DFT results

With linear response in PBEsol, we obtain for orthorhombic lithium rhodium hydride Li2RhH3 (Immm) a total EPC strength of 0.33.
Calculations on cubic manganese ruthenium nitride Mn3RuN (Pm-3m) with r2SCAN meta-GGA yield a magnetic moment of 0.00 μB per atom.
With r2SCAN+rVV10, we obtain for TiP-type ZrAs (P63/mmc) a magnetic moment of 0.00 μB per atom.
Calculations on zircon-type NbBO4 with r2SCAN meta-GGA yield a formation energy per atom of -2.80 eV atom⁻¹.
With PBEsol, Reuss's bound at 300 K, we obtain for NaTi3N4 (C2/m) a PBEsol Reuss bulk modulus KR at 300 K of 199 GPa.
Calculations on Cr2Se3 (P63/mcm) with r2SCAN+rVV10 yield a maximum magnetic moment on an individual atom of 2.83 Bohr magnetons, a magnetic polarization J of 0.00 T, an abs((N_↑ − N_↓)/(N_↑ + N_↓)) at EF of 0.0 % and a min(E_non-FM) − EFM of -35 meV per magnetic atom. In experiments on Cr2Se3 (R-3), the ordered moment is 2.6 μB (for Cr, 6.5 K, quoted from the magnetic structure study of Adachi et al.).
Calculations on triclinic NaSbIF3 (P-1) with DD-r2SCANH with spin-orbit coupling yield an Eg^dir − Eg (DD-r2SCANH) of 0.06 eV.
With r2SCAN+rVV10, we obtain for orthorhombic thallium lead trichloride (TlPbCl3) (Cmcm) a crystal density of 5.74 g/cm³, an E_compound − E_competing phases of 32 meV/atom and a cohesive energy (E_coh) of 3.22 eV atom⁻¹.